Relaxed structures from a DFT study of interstitial C in PbZrO3 (Pbam)

They can include metastable forms and reference structures, such as a clean host or a free molecule. Learned potentials proposed many of the starting structures, and made any amorphous part.

A periodic cell (CO96Pb32Zr32, charge -2), relaxed in r2SCAN:
161
Lattice="0 11.8259 -8.2202 0 -11.8259 -8.2202 -11.8314 0 -8.2202" pbc="T T T"
O -8.891 0.01 -22.448
O -10.203 4.059 -20.55
O -10.516 -1.837 -20.548
Pb -10.656 1.45 -20.531
O -5.987 -0.004 -19.09
O -11.83 -0.022 -18.881
O -8.885 0.013 -18.659
O -11.808 -5.906 -18.607
O -11.819 5.919 -18.602
Zr -10.4 -7.387 -18.5
Zr -10.285 -1.473 -18.488
Zr -4.431 -1.426 -18.515
Zr -7.427 1.468 -18.506
Zr -10.412 4.45 -18.502
O -9.128 -3.175 -18.363
O -5.691 2.773 -18.423
O -8.669 3.1 -18.277
O -11.63 -9.021 -18.244
O -6.09 -2.857 -18.234
O -11.629 2.803 -18.241
Pb -10.614 -10.299 -16.441
Pb -7.655 -7.423 -16.441
O -10.059 -7.011 -16.441
O -7.735 -4.773 -16.441
Pb -10.122 -4.416 -16.44
O -3.92 -1.76 -16.44
Pb -7.146 -1.505 -16.441
O -10.66 -1.141 -16.441
C -4.986 -0.746 -16.441
O -1.226 1.144 -16.441
O -7.083 1.229 -16.441
Pb -10.599 1.52 -16.441
Pb -4.551 1.531 -16.44
Pb -7.658 4.365 -16.442
O -10.027 4.756 -16.441
O -7.727 7.015 -16.441
Pb -10.085 7.416 -16.441
O -8.707 -8.737 -14.695
O -11.628 -9.022 -14.639
O -6.088 -2.858 -14.65
O -0.2 -2.797 -14.599
O -11.628 2.803 -14.641
O -8.669 3.102 -14.604
O -2.715 3.135 -14.55
O -9.06 8.721 -14.625
O -9.126 -3.175 -14.518
O -5.691 2.774 -14.459
Zr -7.464 -10.347 -14.393
Zr -10.4 -7.387 -14.382
Zr -4.486 -7.361 -14.389
Zr -7.343 -4.446 -14.387
Zr -10.284 -1.473 -14.393
Zr -4.432 -1.425 -14.367
Zr -7.427 1.468 -14.376
Zr -1.533 1.474 -14.364
Zr -10.412 4.45 -14.38
Zr -4.482 4.442 -14.377
Zr -7.334 7.361 -14.383
Zr -10.29 10.347 -14.382
O -11.807 -5.906 -14.275
O -5.899 -5.898 -14.251
O -3.207 -3.202 -14.338
O -11.818 5.92 -14.28
O -5.933 5.875 -14.29
O -8.885 0.013 -14.221
O -2.98 0.03 -14.158
O -8.854 -5.953 -14.003
O -2.904 -5.967 -14.047
O -11.829 -0.023 -14.001
O -0.008 -0.008 -14.017
O -8.874 5.9 -14.014
O -2.934 5.894 -14.036
O -5.987 -0.004 -13.792
O -7.327 -9.951 -12.366
Pb -10.029 -4.435 -12.378
Pb -4.131 -4.349 -12.432
Pb -10.656 1.45 -12.351
Pb -7.702 4.442 -12.364
Pb -1.808 4.479 -12.371
O -4.656 9.96 -12.38
Pb -7.1 10.397 -12.407
Pb -4.77 -10.322 -12.336
O -4.259 -7.72 -12.346
Pb -7.702 -7.385 -12.298
Pb -1.807 -7.348 -12.291
O -7.515 -4.127 -12.326
O -1.544 -4.13 -12.307
O -4.656 -1.866 -12.282
O -10.516 -1.837 -12.334
Pb -1.152 -1.479 -12.346
Pb -7.1 -1.429 -12.253
Pb -4.77 1.504 -12.326
O -1.305 1.834 -12.316
O -7.327 1.875 -12.296
O -10.203 4.059 -12.332
O -4.259 4.106 -12.316
Pb -10.029 7.389 -12.285
O -7.516 7.699 -12.336
Pb -4.131 7.476 -12.23
O -8.855 5.873 -10.659
O -8.874 -5.926 -10.648
O -2.933 -5.933 -10.625
O -5.947 -0.012 -10.621
O -2.905 5.858 -10.615
O -5.934 -5.952 -10.371
O -8.891 0.009 -10.435
O -2.957 -0.009 -10.426
O -5.901 5.927 -10.411
Zr -1.533 -10.352 -10.298
Zr -4.482 -7.384 -10.284
Zr -7.335 -4.466 -10.279
Zr -1.431 -4.451 -10.275
Zr -10.29 -1.479 -10.28
Zr -4.377 -1.469 -10.267
Zr -7.465 1.479 -10.268
Zr -1.532 1.459 -10.274
Zr -4.487 4.465 -10.273
Zr -7.344 7.38 -10.275
Zr -1.429 7.386 -10.291
O -3.207 8.624 -10.324
O -2.716 -8.693 -10.111
O -0.202 9.03 -10.062
O -9.061 -3.106 -10.039
O -3.14 -3.092 -10.029
O -6.104 -2.844 -9.98
O -0.192 -2.82 -10.007
O -5.734 2.831 -10.039
O -8.709 3.087 -9.966
O -2.785 3.05 -9.979
Pb -1.749 -7.414 -8.222
O -4.125 -7.05 -8.221
O -1.786 -4.799 -8.221
Pb -4.178 -4.406 -8.22
Pb -7.124 -1.528 -8.22
Pb -1.215 -1.542 -8.22
O -10.613 -1.158 -8.221
O -4.741 -1.126 -8.221
O -1.152 1.117 -8.221
O -7.1 1.157 -8.221
Pb -4.705 1.556 -8.221
Pb -1.789 4.387 -8.222
O -4.151 4.761 -8.221
O -1.801 7.241 -8.221
Pb -4.186 7.564 -8.219
Pb -1.196 10.312 -8.221
O -6.102 -2.845 -6.461
O -2.783 3.051 -6.463
O -3.137 -3.09 -6.413
O -0.19 -2.821 -6.435
O -5.732 2.83 -6.403
Zr -1.43 -4.45 -6.166
Zr -4.376 -1.469 -6.175
Zr -1.532 1.459 -6.167
Zr -1.428 7.386 -6.15
O -2.957 -0.008 -6.016
O -5.947 -0.012 -5.821
O -1.543 -4.13 -4.134
Pb -1.153 -1.479 -4.094
O -1.305 1.834 -4.126
O -0.008 -0.008 -2.425
O -2.978 0.028 -2.284

A periodic cell (CO96Pb32Zr32, charge -1, atomic moments summing to 0.7 μB), relaxed in r2SCAN:
161
Lattice="0 11.8259 -8.2202 0 -11.8259 -8.2202 -11.8314 0 -8.2202" pbc="T T T"
O -8.877 0.011 -22.442
O -11.829 -0.009 -22.228
O -10.196 4.076 -20.554
O -10.499 -1.837 -20.546
Pb -10.669 1.471 -20.541
O -5.973 0.004 -19.085
O -11.83 -0.012 -18.883
O -11.802 -5.904 -18.624
O -8.876 0.009 -18.643
O -11.813 5.918 -18.628
Zr -10.402 -7.385 -18.493
Zr -10.291 -1.47 -18.494
Zr -7.435 1.471 -18.517
Zr -10.406 4.445 -18.498
O -9.077 -3.117 -18.285
O -11.633 2.809 -18.253
O -5.702 2.792 -18.326
O -8.67 3.105 -18.276
O -11.64 -9.016 -18.249
O -6.095 -2.82 -18.196
Pb -10.624 -10.288 -16.441
Pb -7.658 -7.423 -16.441
O -10.054 -7.032 -16.441
O -7.707 -4.78 -16.44
Pb -10.099 -4.404 -16.44
O -3.907 -1.69 -16.44
Pb -7.198 -1.488 -16.44
O -10.648 -1.117 -16.44
C -4.94 -0.771 -16.441
O -1.209 1.125 -16.44
O -7.097 1.201 -16.44
Pb -10.602 1.525 -16.441
Pb -4.652 1.619 -16.441
Pb -7.65 4.37 -16.441
O -10.033 4.764 -16.441
O -7.716 7.025 -16.44
Pb -10.077 7.423 -16.44
O -8.698 -8.729 -14.671
O -6.093 -2.821 -14.686
O -11.638 -9.017 -14.632
O -9.076 -3.117 -14.594
O -0.189 -2.804 -14.595
O -11.632 2.809 -14.628
O -5.7 2.791 -14.554
O -8.668 3.106 -14.605
O -2.759 3.085 -14.611
O -9.057 8.726 -14.625
Zr -7.459 -10.339 -14.395
Zr -10.401 -7.385 -14.389
Zr -4.481 -7.368 -14.386
Zr -7.332 -4.432 -14.388
O -3.211 -3.221 -14.352
Zr -10.291 -1.47 -14.386
Zr -7.435 1.471 -14.364
Zr -1.54 1.462 -14.37
Zr -10.406 4.445 -14.383
Zr -4.479 4.455 -14.368
Zr -7.331 7.37 -14.385
Zr -10.282 10.352 -14.376
O -11.802 -5.904 -14.257
O -5.874 -5.875 -14.255
Zr -4.411 -1.453 -14.324
O -11.812 5.918 -14.252
O -5.933 5.883 -14.274
O -8.876 0.01 -14.237
O -2.962 -0.006 -14.143
O -2.89 -5.979 -14.026
O -8.855 -5.927 -14.014
O -11.83 -0.013 -13.998
O -8.876 5.913 -14.004
O -2.918 5.876 -14.045
O -5.973 0.004 -13.795
Pb -4.756 -10.35 -12.36
O -7.293 -9.937 -12.359
Pb -4.114 -4.378 -12.414
Pb -1.153 -1.47 -12.353
O -4.652 9.952 -12.384
Pb -7.111 10.401 -12.407
O -4.266 -7.727 -12.342
Pb -7.708 -7.381 -12.314
Pb -1.785 -7.345 -12.313
Pb -10.022 -4.448 -12.35
O -7.511 -4.106 -12.33
O -1.553 -4.133 -12.303
O -4.652 -1.874 -12.277
O -10.499 -1.837 -12.335
Pb -7.112 -1.425 -12.253
Pb -10.669 1.471 -12.34
Pb -4.756 1.476 -12.301
O -1.313 1.837 -12.321
O -7.293 1.89 -12.302
O -10.196 4.076 -12.327
O -4.266 4.098 -12.319
Pb -7.707 4.445 -12.347
Pb -1.785 4.48 -12.348
Pb -10.022 7.378 -12.311
O -7.512 7.721 -12.331
Pb -4.114 7.447 -12.247
O -8.876 -5.914 -10.657
O -11.829 -0.008 -10.653
O -2.918 -5.952 -10.615
O -5.932 0.005 -10.627
O -2.89 5.847 -10.635
O -8.855 5.898 -10.647
O -5.933 -5.943 -10.385
O -8.877 0.01 -10.44
O -2.958 -0.008 -10.435
O -5.875 5.951 -10.407
Zr -1.541 -10.364 -10.291
Zr -4.48 -7.371 -10.293
Zr -7.332 -4.456 -10.276
Zr -1.415 -4.451 -10.27
Zr -10.283 -1.474 -10.284
Zr -4.377 -1.473 -10.258
Zr -7.46 1.487 -10.266
Zr -1.533 1.459 -10.273
Zr -4.482 4.458 -10.274
Zr -7.333 7.394 -10.273
Zr -1.421 7.386 -10.291
O -3.212 8.604 -10.309
Zr -4.411 10.373 -10.336
O -0.191 9.023 -10.066
O -2.762 -8.744 -10.049
O -9.059 -3.102 -10.037
O -3.135 -3.093 -10.023
O -6.108 -2.83 -9.982
O -0.174 -2.825 -9.997
O -5.731 2.838 -10.024
O -8.701 3.095 -9.989
O -2.783 3.059 -9.977
Pb -1.753 -7.432 -8.222
O -4.14 -7.073 -8.22
O -1.783 -4.797 -8.22
Pb -4.168 -4.402 -8.22
Pb -7.133 -1.528 -8.22
Pb -1.206 -1.54 -8.22
O -10.605 -1.153 -8.22
O -4.74 -1.126 -8.22
O -1.156 1.123 -8.22
O -7.104 1.156 -8.22
Pb -4.703 1.543 -8.221
Pb -1.763 4.384 -8.221
O -4.13 4.804 -8.22
O -1.795 7.198 -8.22
Pb -4.183 7.48 -8.219
Pb -1.155 10.313 -8.22
O -6.106 -2.831 -6.458
O -2.781 3.06 -6.463
O -3.132 -3.091 -6.419
O -0.172 -2.825 -6.444
O -5.729 2.837 -6.417
Zr -1.414 -4.451 -6.171
Zr -4.376 -1.473 -6.182
Zr -1.533 1.459 -6.168
Zr -1.42 7.387 -6.149
O -2.958 -0.007 -6.006
O -5.932 0.004 -5.814
O -1.552 -4.133 -4.137
Pb -1.154 -1.47 -4.086
O -1.313 1.837 -4.12
O -2.96 -0.008 -2.298

A periodic cell (CO96Pb32Zr32, charge +1, atomic moments summing to 0.7 μB), relaxed in r2SCAN:
161
Lattice="0 11.8259 -8.2202 0 -11.8259 -8.2202 -11.8314 0 -8.2202" pbc="T T T"
O -8.918 0.044 -22.45
Pb -10.62 1.421 -20.676
O -10.448 -1.846 -20.535
O -10.235 4.08 -20.543
O -5.869 0.042 -18.852
O -11.79 5.95 -18.657
O -11.797 -5.879 -18.617
O -8.815 -0.037 -18.629
Zr -10.411 -7.371 -18.491
Zr -10.27 -1.464 -18.498
Zr -4.388 -1.424 -18.477
Zr -7.453 1.48 -18.482
Zr -10.367 4.452 -18.471
O -11.685 -8.971 -18.254
O -6.125 -2.795 -18.263
O -9.059 -3.106 -18.244
O -11.711 2.897 -18.211
O -5.761 2.866 -18.215
O -8.732 3.057 -18.185
Pb -10.552 -10.375 -16.484
Pb -4.663 1.541 -16.464
Pb -7.709 -7.417 -16.393
O -10.112 -7.077 -16.41
O -7.703 -4.768 -16.424
Pb -10.108 -4.383 -16.434
Pb -7.137 -1.519 -16.436
O -4.718 -1.162 -16.429
O -10.641 -1.111 -16.437
O -7.075 1.144 -16.423
O -1.129 1.074 -16.445
Pb -10.6 1.574 -16.436
Pb -7.634 4.375 -16.427
O -10.034 4.809 -16.425
O -7.658 7.073 -16.422
Pb -10.051 7.424 -16.379
O -2.802 2.973 -14.787
O -11.445 -9.31 -14.564
O -8.704 -8.711 -14.577
O -9.099 -3.099 -14.614
O -6.14 -2.79 -14.604
O -11.658 2.861 -14.641
O -5.715 2.913 -14.64
O -8.687 3.074 -14.645
O -9.045 8.701 -14.577
O -3.166 -3.125 -14.548
Zr -7.453 -10.347 -14.374
Zr -10.506 -7.46 -14.373
Zr -4.515 -7.361 -14.375
Zr -7.362 -4.434 -14.376
Zr -4.37 -1.47 -14.374
Zr -10.281 -1.422 -14.377
Zr -1.514 1.448 -14.402
Zr -7.427 1.474 -14.378
Zr -10.383 4.449 -14.376
Zr -4.388 4.354 -14.381
Zr -7.233 7.334 -14.37
Zr -10.28 10.326 -14.368
O -5.657 6.019 -14.294
O -5.935 -5.903 -14.228
O -11.761 -5.579 -14.245
O -2.9 -0.059 -14.211
O -8.823 0.004 -14.224
O -11.77 5.946 -14.212
O -2.916 -5.954 -14.051
O -8.91 -5.931 -14.017
O -11.772 0.065 -13.968
O -5.859 0.052 -13.982
O -8.775 5.879 -14.02
O -0.026 -0.098 -13.949
Pb -7.752 -7.349 -12.419
Pb -1.801 -7.346 -12.365
Pb -9.988 7.401 -12.366
Pb -4.768 -10.298 -12.325
O -7.246 -9.981 -12.314
O -4.286 -7.727 -12.32
Pb -10.022 -4.406 -12.321
Pb -4.084 -4.369 -12.338
O -7.556 -4.076 -12.322
O -1.622 -4.11 -12.326
O -10.455 -1.831 -12.327
O -4.611 -1.836 -12.32
Pb -7.078 -1.469 -12.341
Pb -1.168 -1.478 -12.348
Pb -4.745 1.416 -12.27
Pb -10.644 1.475 -12.323
O -1.336 1.842 -12.324
O -7.236 1.858 -12.327
O -10.165 4.101 -12.324
O -4.152 4.205 -12.345
Pb -7.714 4.43 -12.278
O -7.485 7.731 -12.324
O -4.62 9.954 -12.316
Pb -7.09 10.328 -12.294
Pb -4.176 7.515 -12.098
Pb -1.597 4.295 -11.932
O -11.773 0.033 -10.672
O -5.889 0.032 -10.672
O -2.894 -5.97 -10.618
O -8.828 -5.94 -10.637
O -0.009 -0.02 -10.608
O -8.842 5.894 -10.62
O -2.931 5.923 -10.463
O -5.844 -5.836 -10.37
O -8.836 -0.022 -10.422
O -2.957 -0.012 -10.41
O -5.872 5.964 -10.405
Zr -1.523 -10.347 -10.268
Zr -4.492 -7.369 -10.276
Zr -7.343 -4.449 -10.271
Zr -1.409 -4.428 -10.262
Zr -10.27 -1.479 -10.279
Zr -4.395 -1.474 -10.257
Zr -1.512 1.428 -10.265
Zr -7.45 1.479 -10.271
Zr -4.489 4.471 -10.278
Zr -7.35 7.382 -10.253
Zr -1.396 7.39 -10.274
O -3.185 -3.123 -10.126
O -5.726 2.84 -10.063
O -3.222 8.686 -10.111
O -0.229 9.077 -10.089
O -2.878 -8.849 -10.031
O -9.073 -3.118 -10.02
O -6.135 -2.784 -10.021
O -0.167 -2.812 -10.042
O -2.797 3.042 -9.967
O -8.694 3.096 -10.028
Pb -1.695 -7.409 -8.388
Pb -4.271 -4.45 -8.327
Pb -1.186 -1.42 -8.342
O -4.082 -6.969 -8.212
O -1.795 -4.658 -8.211
Pb -7.161 -1.539 -8.21
O -10.649 -1.156 -8.211
O -4.748 -1.123 -8.212
O -1.167 1.111 -8.205
O -7.101 1.174 -8.212
Pb -4.695 1.579 -8.235
Pb -1.77 4.37 -8.176
O -4.18 4.75 -8.203
O -1.742 7.168 -8.212
Pb -4.142 7.409 -8.223
Pb -1.202 10.293 -8.186
O -3.315 -3.153 -6.363
O -6.16 -2.762 -6.402
O -0.211 -2.673 -6.401
O -5.738 2.828 -6.376
O -2.79 3.067 -6.407
O -0.165 8.996 -6.373
Zr -1.548 -4.094 -6.188
Zr -4.438 -1.414 -6.158
Zr -1.397 7.375 -6.155
Zr -1.533 1.462 -6.141
C -0.824 -6.659 -6.013
O -2.15 -6.221 -5.971
O -2.936 -0.032 -5.998
O -5.927 0.017 -5.765
O -1.714 -4.085 -4.116
O -1.328 1.83 -4.101
Pb -1.153 -1.364 -4.006
O -2.873 -0.076 -2.219

A periodic cell (CO96Pb32Zr32, charge +3, atomic moments summing to 0.7 μB), relaxed in r2SCAN:
161
Lattice="0 11.8259 -8.2202 0 -11.8259 -8.2202 -11.8314 0 -8.2202" pbc="T T T"
O -8.825 -0.031 -22.523
O -11.757 0.117 -22.308
O -10.448 4.001 -20.612
O -10.497 -1.805 -20.544
Pb -10.557 1.384 -20.471
O -11.772 0.035 -18.875
O -5.928 -0.031 -18.878
O -8.857 -0.009 -18.67
O -11.821 5.925 -18.628
Zr -10.312 -7.332 -18.485
Zr -10.267 -1.478 -18.473
Zr -7.445 1.468 -18.489
Zr -10.419 4.435 -18.548
O -9.065 -3.129 -18.287
O -5.677 2.757 -18.328
O -8.688 3.091 -18.311
O -6.071 -2.847 -18.223
O -11.643 2.818 -18.18
O -11.771 -8.874 -17.626
Pb -7.599 -7.441 -16.441
O -9.942 -6.901 -16.44
O -7.71 -4.795 -16.44
Pb -10.084 -4.407 -16.44
Pb -7.097 -1.507 -16.44
O -10.654 -1.209 -16.44
O -4.747 -1.089 -16.441
O -7.072 1.17 -16.441
Pb -4.68 1.534 -16.441
Pb -10.601 1.561 -16.441
Pb -7.719 4.411 -16.441
O -10.052 4.762 -16.44
O -7.704 7.012 -16.44
Pb -10.131 7.405 -16.44
O -11.77 -8.874 -15.255
O -8.771 -8.833 -14.696
O -3.092 -3.042 -14.701
O -6.068 -2.848 -14.658
O -11.641 2.816 -14.7
O -9.063 -3.127 -14.594
O -5.676 2.756 -14.553
O -8.687 3.093 -14.568
O -9.085 8.67 -14.563
O -2.729 3.124 -14.502
Zr -4.468 -7.358 -14.385
Zr -10.312 -7.332 -14.397
Zr -7.325 -4.438 -14.39
Zr -10.267 -1.478 -14.408
Zr -4.381 -1.488 -14.392
Zr -7.445 1.468 -14.393
Zr -4.487 4.439 -14.382
Zr -7.339 7.396 -14.394
Zr -7.358 -10.328 -14.336
O -2.989 0.056 -14.261
Zr -1.572 1.427 -14.254
Zr -10.419 4.435 -14.334
O -11.821 5.925 -14.255
Zr -10.304 10.329 -14.346
O -5.959 -5.954 -14.213
O -8.857 -0.008 -14.211
O -6 5.828 -14.141
O -2.986 5.939 -14.058
O -8.872 -5.961 -13.979
O -2.98 -5.876 -14.031
O -11.773 0.034 -14.006
O -5.929 -0.031 -14.004
O -8.878 5.868 -13.946
Pb -10.558 1.385 -12.412
Pb -4.737 1.523 -12.438
Pb -1.769 4.465 -12.372
Pb -7.539 4.553 -12.429
Pb -10.005 7.408 -12.362
Pb -4.138 7.384 -12.375
O -7.202 -9.997 -12.322
O -4.309 -7.73 -12.342
Pb -1.771 -7.363 -12.29
Pb -10.005 -4.418 -12.298
Pb -4.138 -4.441 -12.283
O -7.538 -4.109 -12.337
O -1.644 -4.074 -12.33
O -4.561 -1.853 -12.347
O -10.497 -1.804 -12.336
Pb -7.056 -1.45 -12.327
O -7.202 1.828 -12.339
O -1.222 1.904 -12.327
O -10.448 4.001 -12.268
O -4.31 4.096 -12.319
O -7.538 7.717 -12.324
O -4.56 9.972 -12.314
Pb -7.057 10.377 -12.333
Pb -4.737 -10.303 -12.227
Pb -7.538 -7.272 -12.236
Pb -1.162 -1.534 -12.182
O -8.877 -5.958 -10.715
O -8.871 5.864 -10.681
O -2.985 -5.888 -10.603
O -5.896 -0.023 -10.649
O -11.757 0.118 -10.572
O -2.978 5.947 -10.63
O -5.999 -5.996 -10.52
O -2.858 -0.054 -10.464
O -8.825 -0.032 -10.356
O -5.958 5.874 -10.444
Zr -4.487 -7.387 -10.279
O -0.037 -5.965 -10.349
Zr -7.34 -4.43 -10.267
Zr -1.407 -4.445 -10.283
Zr -10.304 -1.497 -10.314
Zr -4.353 -1.438 -10.298
Zr -7.358 1.498 -10.326
Zr -1.51 1.489 -10.257
Zr -4.468 4.467 -10.276
Zr -7.325 7.387 -10.271
Zr -1.428 7.374 -10.28
Zr -4.382 10.337 -10.269
O -2.729 -8.703 -10.16
O -9.087 -3.157 -10.099
O -3.148 -3.093 -10.053
O -0.234 -2.755 -10.142
O -6.066 -2.865 -10.034
O -5.734 2.837 -9.996
O -8.773 2.99 -9.964
O -2.77 3.082 -10.041
O -3.096 8.78 -9.963
O -0.176 9.01 -9.995
O -1.127 -10.381 -8.22
C -0.043 -9.533 -8.22
Pb -1.824 -7.23 -8.221
O -4.242 -7.121 -8.221
O -1.753 -4.671 -8.22
Pb -4.171 -4.274 -8.22
Pb -7.069 -1.504 -8.221
Pb -1.245 -1.505 -8.22
O -10.556 -1.21 -8.22
O -4.689 -1.175 -8.221
Pb -9.775 1.074 -8.221
O -7.052 1.108 -8.22
O -1.185 1.09 -8.22
Pb -4.668 1.578 -8.221
Pb -1.705 4.412 -8.221
O -4.124 4.77 -8.22
O -1.749 7.041 -8.221
Pb -4.147 7.436 -8.22
Pb -1.173 10.223 -8.219
O -3.147 -3.091 -6.389
O -6.064 -2.867 -6.409
O -5.732 2.836 -6.444
O -2.767 3.084 -6.397
O -0.174 9.009 -6.446
O -0.232 -2.757 -6.297
Zr -1.407 -4.445 -6.158
Zr -1.51 1.489 -6.184
Zr -1.428 7.374 -6.16
O -0.039 -5.966 -6.09
Zr -4.353 -1.438 -6.143
O -2.86 -0.053 -5.976
O -5.896 -0.023 -5.791
Pb -1.162 -1.534 -4.259
O -1.645 -4.075 -4.111
O -1.222 1.903 -4.114
O -2.989 0.055 -2.178
Zr -1.572 1.426 -2.186

A periodic cell (CO48Pb16Zr16, charge +2), relaxed in r2SCAN with forces of up to 0.17 eV/Å left:
81
Lattice="-5.9157 0 8.2202 5.9157 0 8.2202 0 11.8259 0" pbc="T T T"
O 0.207 2.83 1.714
O -0.186 9.016 1.866
Zr 1.413 4.466 2.05
Zr -1.436 7.402 2.048
Zr -1.448 1.485 2.057
O -0.041 5.896 2.17
O 0.044 0.003 2.375
Pb 1.268 1.47 4.076
O -1.002 1.851 4.097
O 1.585 4.065 4.094
Pb -1.751 4.56 4.106
Pb 1.768 7.446 4.125
O -1.665 7.734 4.096
O 1.42 10.06 4.093
Pb -1.095 10.336 4.078
O 0.053 0.012 5.816
O -2.947 5.903 5.803
O 2.985 5.885 5.764
O -2.974 0.049 6.011
O -0.02 5.918 6.003
Zr -1.442 1.484 6.14
Zr 1.417 4.462 6.135
Zr -1.436 7.406 6.14
Zr -4.356 10.329 6.079
Zr 1.523 10.386 6.211
O 3.048 11.753 6.152
Zr 4.363 1.524 6.271
O 2.733 8.692 6.339
O -0.189 9.017 6.344
O 3.097 3.034 6.391
O -2.763 3.085 6.371
O -3.155 8.752 6.433
O 0.181 2.86 6.493
Pb -1.734 4.466 8.137
O -4.811 10.695 8.134
O 4.805 1.048 8.206
O -1.117 1.06 8.21
Pb -4.598 1.548 8.217
Pb 1.32 1.557 8.196
O -4.116 4.792 8.213
O 1.789 4.819 8.194
O -1.788 7.053 8.201
O 4.128 7.077 8.205
Pb -4.18 7.433 8.218
Pb 1.731 7.439 8.19
Pb -1.259 10.296 8.181
Pb 4.651 10.305 8.244
Pb 4.183 4.457 8.256
O 1.112 10.7 8.274
O 0.222 2.771 9.996
O 3.17 3.095 9.985
O -3.16 8.713 10.029
O 2.768 8.755 9.983
Zr -1.546 1.522 10.15
O -2.784 3.058 10.059
O -0.245 9.086 10.125
Zr 1.409 4.457 10.231
Zr -1.428 7.398 10.237
Zr -4.38 10.38 10.203
Zr 1.554 10.316 10.332
O -2.903 11.794 10.251
O 2.947 0.033 10.375
O -0.023 5.906 10.385
O -2.95 5.897 10.645
O 2.954 5.912 10.613
O -0.105 0.004 11.134
C -0.034 0.785 12.324
O -1.198 1.593 12.325
Pb 2 1.762 12.283
O 1.57 4.152 12.312
Pb -1.789 4.606 12.283
Pb 1.758 7.338 12.325
O -1.648 7.651 12.313
O 1.54 9.887 12.317
Pb -1.538 10.125 12.373
O -0.091 0.015 13.518
O 0.016 5.94 14.245
Zr 1.406 4.443 14.39
Zr -1.42 7.383 14.395
O -0.272 9.111 14.467
O 0.18 2.8 14.665

A periodic cell (CO48Pb16Zr16, charge +4), relaxed in r2SCAN with forces of up to 0.37 eV/Å left:
81
Lattice="-5.9157 0 8.2202 5.9157 0 8.2202 0 11.8259 0" pbc="T T T"
O -0.209 9.093 1.936
O 0.207 2.832 1.974
Zr 1.398 4.586 2.003
Zr -1.403 7.412 2.038
Zr -1.508 1.532 2.103
O 0.075 6.018 2.331
O -0.006 0.043 2.441
Pb 1.523 1.519 3.913
Pb -1.154 10.343 3.922
O -1.734 1.985 4.145
O 1.82 4.044 4.059
Pb -1.697 4.632 4.12
O -1.664 7.646 4.109
Pb 1.785 7.615 4.138
O 1.338 10.01 4.119
O 0.004 11.82 5.87
O -3.033 0.192 5.999
Zr -1.317 1.425 5.993
O 3.11 5.791 5.972
O 3.042 11.799 5.977
Zr 4.401 1.522 6.145
Zr 1.492 4.467 6.054
O -2.731 5.716 6.074
Zr -1.446 7.487 6.111
O 0.075 5.989 6.162
Zr -4.332 10.425 6.172
Zr 1.584 10.419 6.174
O 0.025 2.971 6.347
O 2.763 8.71 6.306
O -3.124 8.77 6.374
O -0.116 8.986 6.453
O 2.976 2.965 6.588
O -2.81 2.941 7.11
Pb -1.093 4.964 8.063
O 4.612 1.162 8.239
Pb -4.941 1.371 8.214
Pb 1.527 1.897 8.243
Pb 4.058 4.508 8.246
O 1.562 4.614 8.243
O -4.481 4.928 8.24
O 4.222 7.218 8.227
O -1.702 7.266 8.241
Pb -4.158 7.519 8.237
Pb 1.707 7.569 8.177
Pb -1.097 10.156 8.244
Pb 4.692 10.286 8.215
O -4.724 10.633 8.236
O 1.305 10.556 8.237
O -1.593 1.502 8.253
C -2.433 2.497 8.262
O -2.795 2.952 9.409
O 2.991 2.964 9.893
O -3.158 8.751 10.139
O -0.134 9 10.056
O 0.074 2.919 10.177
O 2.745 8.697 10.189
Zr -1.426 7.436 10.33
Zr -4.335 10.431 10.29
Zr 1.584 10.422 10.283
Zr 1.452 4.478 10.394
O 0.072 5.999 10.443
O -3.034 0.186 10.48
Zr -1.307 1.42 10.5
O -2.832 5.807 10.524
O 3.098 5.79 10.486
O 3.04 11.802 10.526
O 0.005 11.807 10.622
Pb 1.737 7.608 12.191
O -1.741 1.988 12.341
Pb -1.676 4.642 12.319
O 1.843 4.07 12.418
O -1.649 7.704 12.359
O 1.335 10.001 12.354
Pb 1.542 1.526 12.536
Pb -1.144 10.314 12.507
O 0.001 0.053 14.056
O 0.095 6.022 14.128
Zr -1.389 7.414 14.412
O 0.206 2.846 14.518
Zr 1.402 4.581 14.469
O -0.194 9.092 14.549
